Simulation summary

B3LYP predicts that scheelite-type BaWO4 (space group I41/a) (remark: without LO-TO splitting) has a highest zone-center phonon of 937 cm-1. Experiment gives BaWO4 (I41/a) a highest zone-centre phonon of 926 cm⁻¹ (scheelite, single crystal, 300 K, Raman scattering).
PET-MAD, harmonic, on a structure that the potential relaxed and DFT didn't predicts that zinc-blende ZnS (space group No. 216) (remark: without LO-TO splitting) has a highest zone-center phonon of 277 cm-1. When ZnS (F-43m) is measured, the highest zone-centre phonon is 278 cm⁻¹ (at 16 K, by Raman scattering).
HSE06+D3 predicts that chalcopyrite copper gallium sulfide (space group No. 122) (remark: without LO-TO splitting) has a highest zone-center phonon of 385 cm-1. Experiment gives it a highest zone-centre phonon of 372 cm⁻¹ (chalcopyrite, Raman spectroscopy).
BLYP gives wurtzite ZnO (space group P63mc) (remark: without LO-TO splitting) a highest zone-center phonon of 498 cm-1. Experiment gives it a highest zone-centre phonon of 552 cm⁻¹ (the silent B1 mode, at 10 K, by inelastic neutron scattering, on a single crystal).